Simulation summary

Crystal & Space group & Case & Functional & Remark & Result & expt. \\
\hline
zinc-blende SnSi & - & - & GFN1-xTB (tight binding) & - & incompressibility 64 GPa & - \\
rhombohedral Bi2Se3 & R-3m & sheet, 1 layer & LDA & - & effective mass of electrons 0.10 m_0 & - \\
rhombohedral Al5P3As2 & R3m & (11-20) face, film 3.9 angstroms in thickness & PBE & - & electron affinity (EA) 3.73 eV & - \\
rhombohedral Ni-Al compound Ni2Al5 & R-3m & (11-20) face, film 4.2 angstroms in thickness & LDA & - & mean distance to the closest neighbouring atom 2.440 Å; separation of the film's two opposite outermost atomic planes 2.931 Å; min. internuclear distance 2.345 Å & - \\
Cr2ICl5 & - & ultrathin sheet & MACE-MPA-0 (machine-learned potential) & doubtful: the cell and its end members may not have kept one structure & E_mix (reference: CrCl3 and CrI3 sheets of the same type) 14.95 meV per atom & - \\
CoNiSi4 & P4/nmm & - & LDA & - & density of states within about 0.4 eV of the Fermi energy 0.195 states/eV per atom & - \\
orthorhombic BiSeI & Pnma & (010) face, film 4.2 angstroms in thickness & HSE06@PBE & - & electron affinity (EA) 3.79 eV & BiSeI (Pnma): electron affinity 4.1 eV (film, UPS ionisation energy minus the measured optical gap) \\
tetragonal Tl2CdSnTe4 (thallium cadmium tin telluride) & I-42m & - & SevenNet-0 (machine-learned potential) & - & volume per atom 34.7 Å3/atom & volume 32.02 Å³/atom (175 K, diffraction) \\
Pb5S2Se3 & C2/m & neutral Se vacancy (site 2 of 2), 30-atom cell & HSE06@PBE & - & theoretical HOMO-LUMO gap 0.605 eV & - \\
spinel CdAl2O4 & - & - & WC & doubtful: it includes the strain energy of another functional's geometry & ΔEf -2.49 eV atom⁻¹ & formation enthalpy -1917 kJ/mol (298 K, Kubaschewski's thermochemical tables) \\
tetragonal In2MoO6 (indium molybdenum oxide) & P42/mnm & (001) face, film 14.4 angstroms in thickness & PET-MAD-S 1.6 (machine-learned potential) & - & surface energy per unit area 1.44 J m-2 & - \\
orthorhombic WGeSi & Cmmm & (100) face, film 9.2 angstroms in thickness & r2SCAN & - & electron work function 4.39 eV & - \\
InTe & P63/mmc & sheet, 2 layers & r2SCAN+D3(BJ) & - & mean distance to the closest neighbouring atom 2.815 Å; z_max − z_min of the atomic positions 14.52 Å; mean interlayer distance 8.977 Å & - \\
monoclinic Al4GeO8 & C2/m & (001) face, film 7.6 angstroms in thickness & PBE & - & theoretical direct band gap 1.689 eV & - \\
TiGe2 & - & (010) film, about 11 Å thick & PBE & - & electron work function 4.54 eV & - \\
BaCoFeAs2 & I-4m2 & (100) surface, 3.9 Å film & PBEsol & doubtful & surface energy per unit area 1.29 J m-2 & - \\
monoclinic Ag-Al compound AgAl5 & P2/m & (001) face, film 13.9 angstroms in thickness & LDA & - & electron work function 4.20 eV & - \\
NaAg3Cl2Br2 & P4mm & neutral Cl vacancy (next to 5 Ag and 1 Na), 32-atom cell & PBE & - & theoretical widest band gap in the vicinity of the Fermi level 0.997 eV; theoretical HOMO-LUMO gap 0.000 eV & - \\
tetragonal GeO2 & I41/amd & - & PBE & - & lattice parameter along the a axis 3.768 Å; c 9.199 Å & - \\
orthorhombic PtNiSi2 (platinum nickel silicide) & Pmn21 & neutral platinum vacancy, 32-atom simulation cell & PBE & - & density of states within about 0.4 eV of the Fermi energy 0.292 states/eV per atom & - \\
β-Li3PO4 & Pmn21 & - & HSE06 & - & theoretical widest band gap in the vicinity of the Fermi level 7.757 eV; theoretical HOMO-LUMO gap 7.757 eV & Li3PO4 (Pnma): optical gap 8.16 eV (single crystal, 293 K, optical absorption edge at K = 100 cm-1) \\
rhombohedral CdZnSeTe & R3m & (11-20) face, film 6.6 angstroms in thickness & revPBE+D3 & - & ionization potential 5.30 eV & - \\
vacancy-ordered double perovskite Cs2WCl6 & - & (111) face, film 12.2 angstroms in thickness & PBEsol & - & electron work function 3.91 eV & - \\
orthorhombic CrMnO4 (chromium manganese oxide) & Cmmm & neutral manganese vacancy, 24-atom simulation cell & PBEsol & - & mean radial shift ⟨Δr⟩ of the defect's first neighbours (negative if inward) 0.206 Å; maximum displacement of a host atom from its unrelaxed position 0.268 Å & - \\
orthorhombic NbMoN2 (niobium molybdenum nitride) & Pmm2 & - & PBEsol & - & ΔEf -0.97 eV atom⁻¹ & - \\
tetragonal ZrO2 & - & (100) face, film 9.1 angstroms in thickness & LDA & doubtful: it includes the strain energy of another functional's geometry & surface energy per unit area 1.73 J m-2 & ZrO2 (tetragonal, P42/nmc): mean surface energy 0.9 J/m² (powder, nanostructure, surface enthalpy, nanocrystalline, area from XRD crystallite size, oxide melt solution calorimetry) \\
rhombohedral SnSi6C7 & R3m & - & HSE06 & - & theoretical widest band gap in the vicinity of the Fermi level 1.488 eV; theoretical HOMO-LUMO gap 1.488 eV & - \\
LaYO3 & P2/m & neutral Y interstitial, 30-atom cell & PBEsol & doubtful: the moment doesn't fit the electron count, so bands are partly filled on this k-mesh & theoretical widest band gap in the vicinity of the Fermi level 3.114 eV; theoretical HOMO-LUMO gap 0.000 eV & - \\
tetragonal LiTiO2 (lithium titanium oxide) & P4/mmm & (110) face, film 4.2 angstroms in thickness & PBEsol & - & electron work function 2.16 eV & - \\
orthorhombic SiO2 & Pna21 & (010) face, film 7.1 angstroms in thickness & PBEsol & - & mean distance to the closest neighbouring atom 1.586 Å; separation of the film's two opposite outermost atomic planes 5.923 Å; min. internuclear distance 1.525 Å & - \\
rhombohedral SnGe3SSe3 & R3m & - & r2SCAN+rVV10 & - & directionally averaged hole effective mass (harmonic mean) 0.195 m_0 & - \\
In3GaSbP3 & R3m & - & PET-MAD-S 1.6 (machine-learned potential) & - & incompressibility 61 GPa & - \\